According to r²SCAN, Ag5In4 (space group I4/mmm) has a calculated band gap of 0.00 eV.
At the v2-sregTM level, Mn6PtAl (space group Pm-3) shows a calculated band gap of 0.00 eV.
At the rVV10 level, Sb2PTe3 (space group Cm) (+0.5% uniaxial strain parallel to [001]) shows a calculated band gap of 0.00 eV.
At the HSE06+D3(BJ) level, SrCaBi4O8 (space group Cm) shows a calculated band gap of 3.70 eV.
At the PBEsol+DMFT level, sodium chromite (NaCrO2) (space group C2/m) (in the unit cell of InCrO2) shows a calculated band gap of 1.20 eV.
At the WC level, L12 Ni3In shows a calculated band gap of 0.00 eV. As measured, Ni3In (P63/mmc) has a band gap of 0 eV (a metal, no gap).
According to GGA-PBEsol, CoNi6Sb (space group P4/mmm) (+1% equibiaxial strain in (110), other strain components zero) has a calculated band gap of 0.00 eV.
According to SCAN+rVV10, cubic perovskite BaNbO3 (space group Pm-3m) has a calculated band gap of 0.00 eV.